We ran r²SCAN on Cu-site Zn (Zn_Cu) in Al5 Cu1 Hf1 [P4/mmm, No. 123] (sublattice concentration 1/4) and found that its unit-cell parameter a is 4.179 Å, its cell length c is 6.671 Å, its mean dopant–neighbour distance over the 8 closest atoms is 2.534 Å and its lattice volume change on a per-atom basis is 1.431 %.
We ran GGA-PBEsol on the (100) face of K1 P2 Rh2 [I4/mmm, No. 139] (d_slab = 3.9 Å) and found that its surface energy γ is 1.19 J/m^2.
When the (110) face of zircon-type ScVO4 (d_slab = 4.8 Å) is calculated with HISS, the theoretical lowest direct bandgap is 5.140 eV. As measured, bulk ScVO4 (I41/amd) has an optical gap of 3.49 eV (77 K, lowest band of the luminescence excitation spectrum).
When As2 B1 Ga2 Sb1 [Imm2, No. 44] is calculated with r2SCAN+D3(BJ)+SOC (remark: doubtful: it includes the strain energy of another functional's geometry), the formation energy from the elements is -0.16 eV per atom.
When LuHf2In5 [Cmmm] is calculated with r²SCAN, the density ρ is 10.22 g/cm3, the average distance from each atom to its closest neighbor is 3.074 Å, the unit-cell parameter a is 8.947 Å, the cell parameter along the b axis is 9.104 Å, the cell length c is 4.412 Å and the mean interatomic distance between lutetium and its 12 nearest neighbouring atoms is 3.176 Å.
We ran HSE on the (10-10) surface of Cu5Si [P-62m] (15.2 Å film) (remark: doubtful: it includes the strain energy of another functional's geometry) and found that its surface energy γ is 1.38 J/m^2.
When Co10 Ni5 Pt1 [Immm, No. 71] is calculated with MACE-MPA-0 (machine-learned potential), the polycrystalline shear modulus in the Voigt-Reuss-Hill approximation is 112.8 GPa, the Hill-averaged Young's modulus is 289.2 GPa, the max. Γ phonon freq. (computed cell) is 246.0 cm^-1, the enthalpy of mixing ΔH_mix from the Cmmm end members Co5Pt3 and Co5Ni3 is 5.477 meV atom⁻¹, the ν_VRH is 0.282 and the longitudinal sound speed in the polycrystalline material is 6.127 km/s.
When the (10-10) face of Hf1 O6 Pt2 [P-31m, No. 162] (d_slab = 13.5 Å) is calculated with HISS (remark: doubtful: it includes the strain energy of another functional's geometry), the surface energy γ is 3.04 J/m^2.
We ran GGA-PBEsol on Ni3 Si4 [R-3m, No. 166] and found that its volume per atom is 12.7 Å3/atom.
We ran HISS on the (001) face of Sb1 Se8 V4 [F-43m, No. 216] (d_slab = 15.3 Å) (remark: doubtful: this k-mesh is coarse for a metal) and found that its workfunction is 5.52 eV.
We ran mBEEF on neutral H in an interstitial position (H_i) in Bi1 Mn1 Na1 [P4/nmm, No. 129] (24-atom supercell) (remark: doubtful) and found that its net spin magnetic moment per cell is 0.333 μ_B and its largest atomic spin magnetic moment is 4.107 μ_B.
When a neutral Ti vacancy (site 2 of 3) in Ti3Ta4SiC4 [P3m1] (48-atom cell) is calculated with GGA-PBEsol, the N(E) within ~0.4 eV of E_F is 0.478 states/eV per atom.
We ran r²SCAN on the (100) face of Rh1 Ti7 [Immm, No. 71] (d_slab = 4.6 Å) and found that its average distance from each atom to its closest neighbor is 2.640 Å, its slab thickness d between the centres of the outermost atoms is 3.061 Å and its minimum distance between any two atoms is 2.420 Å.
When Cd1 Hg2 S2 Se4 Zn3 [P1, No. 1] is calculated with Stillinger-Weber (force field), the volume per atom is 24.3 Å3/atom.
When the (11-20) face of C4 Cr2 Nb1 Ta1 [R-3m, No. 166] (d_slab = 6.1 Å) is calculated with r²SCAN, the workfunction is 4.18 eV.
When ZnBi2MnO6 [R3] is calculated with DFT-LDA, the largest atomic spin magnetic moment is 2.841 μ_B.